With PBEsol on HSE06 bands with spin–orbit coupling, we obtain for AlB2N2P (I-4m2) a mean mobility of electrons over crystal directions at 300 K of 394.2 cm2/V·s, an electron mobility perpendicular to the c axis at 300 K of 522.0 cm2/V·s, an electron mobility (∥ c, 300 K) of 138.6 cm2/V·s, an electron mobility along the stress direction at 300 K of 138.6 cm2/V·s, an electron mobility μe at 300 K averaged over directions normal to the stress axis of 522.0 cm2/V·s and a μh (300 K, directional average) of 148.8 cm2/V·s.

Calculations on Sc₃AlN₄ (I4/mmm) ((001) in-plane biaxial strain of -1%) with PBEsol on HSE06 bands with spin–orbit coupling yield a mean mobility of electrons over crystal directions at 300 K of 267.1 cm2/V·s, a directionally averaged electron mobility in the plane of the applied strain at T = 300 K of 279.7 cm2/V·s, a μn (300 K, normal to strain plane) of 241.9 cm2/V·s, a μh (300 K, directional average) of 173.8 cm2/V·s, an average hole mobility in the strained plane at 300 K of 198.3 cm2/V·s and a hole mobility μh normal to the plane of strain at 300 K of 124.9 cm2/V·s.

Calculations on YAlO₃ (yttrium orthoaluminate) (P3m1) with PBEsol on HSE06 bands with spin–orbit coupling yield a mean mobility of electrons over crystal directions at 300 K of 93.94 cm2/V·s, an electron mobility perpendicular to the c axis at 300 K of 110.2 cm2/V·s, an electron mobility (∥ c, 300 K) of 61.37 cm2/V·s, a directionally averaged electron mobility in the plane of the applied strain at T = 300 K of 110.2 cm2/V·s and a μn (300 K, normal to strain plane) of 61.37 cm2/V·s.

With PBEsol on HSE06 bands with spin–orbit coupling, we obtain for Ga₂AlN₃ (Imm2) ((001) in-plane biaxial strain of -1%) a mean mobility of electrons over crystal directions at 300 K of 1194 cm2/V·s, a directionally averaged electron mobility in the plane of the applied strain at T = 300 K of 1197 cm2/V·s, a μn (300 K, normal to strain plane) of 1189 cm2/V·s, a μh (300 K, directional average) of 82.11 cm2/V·s, an average hole mobility in the strained plane at 300 K of 91.98 cm2/V·s and a hole mobility μh normal to the plane of strain at 300 K of 62.37 cm2/V·s.

Calculations on CuAu-ordered GaAlN₂ (at a pressure of 2.5 GPa) with PBEsol on HSE06 bands with spin–orbit coupling yield a mean mobility of electrons over crystal directions at 300 K of 1055 cm2/V·s, an electron mobility perpendicular to the c axis at 300 K of 1144 cm2/V·s, an electron mobility (∥ c, 300 K) of 878.4 cm2/V·s, a μh (300 K, directional average) of 70.10 cm2/V·s, a 300 K ab-plane hole mobility μh of 74.43 cm2/V·s and a mobility of holes in the c direction at 300 K of 61.45 cm2/V·s. Measurements on Al0.5Ga0.5N (alloy, P63mc) find an electron mobility of 33.6 cm²/(V s) (film, doped, 1.4e+18 carriers per cm³, 295 K, Hall mobility, van der Pauw Hall effect) and an electron mobility of 74 cm²/(V s) (film, 4.4e+18 carriers per cm³, n-type, Si-In co-doped). Measurements on Al0.5Ga0.5N (alloy, wurtzite, P63mc) find a hole mobility of 2.7 cm²/(V s) (film, 2.2e+17 carriers per cm³, p-type, Mg-doped, on AlN/sapphire template).

With PBEsol on HSE06 bands with spin–orbit coupling, we obtain for Mg3ZnO4 (P4/mmm) (-3% uniaxial strain along [100]) a mean mobility of electrons over crystal directions at 300 K of 246.1 cm2/V·s, an electron mobility along the stress direction at 300 K of 255.5 cm2/V·s and an electron mobility μe at 300 K averaged over directions normal to the stress axis of 241.4 cm2/V·s.

With PBEsol on HSE06 bands with spin–orbit coupling, we obtain for 4H-silicon carbide (P6₃mc) a mean mobility of electrons over crystal directions at 300 K of 1239 cm2/V·s, an electron mobility perpendicular to the c axis at 300 K of 1170 cm2/V·s, an electron mobility (∥ c, 300 K) of 1376 cm2/V·s, an electron mobility along the stress direction at 300 K of 1170 cm2/V·s, an electron mobility μe at 300 K averaged over directions normal to the stress axis of 1273 cm2/V·s and a μh (300 K, directional average) of 126.4 cm2/V·s. Measurements on it find an electron mobility of 1000 cm²/(V s) (4H, 298 K, undoped), an electron mobility of 1000 cm²/(V s) (4H, in the basal plane, 298 K, low doping), an electron mobility of 0.1 m²/(V s) (4H, along c) and a hole mobility of 0.012 m²/(V s), or 120 cm²/(V s) (4H, 300 K, undoped).

Calculations on CaMg₂AsSb (P3m1) with PBEsol on HSE06 bands with spin–orbit coupling yield a mean mobility of electrons over crystal directions at 300 K of 92.35 cm2/V·s, an electron mobility perpendicular to the c axis at 300 K of 124.1 cm2/V·s, an electron mobility (∥ c, 300 K) of 28.93 cm2/V·s, a μh (300 K, directional average) of 133.7 cm2/V·s, a 300 K ab-plane hole mobility μh of 168.5 cm2/V·s and a mobility of holes in the c direction at 300 K of 63.95 cm2/V·s.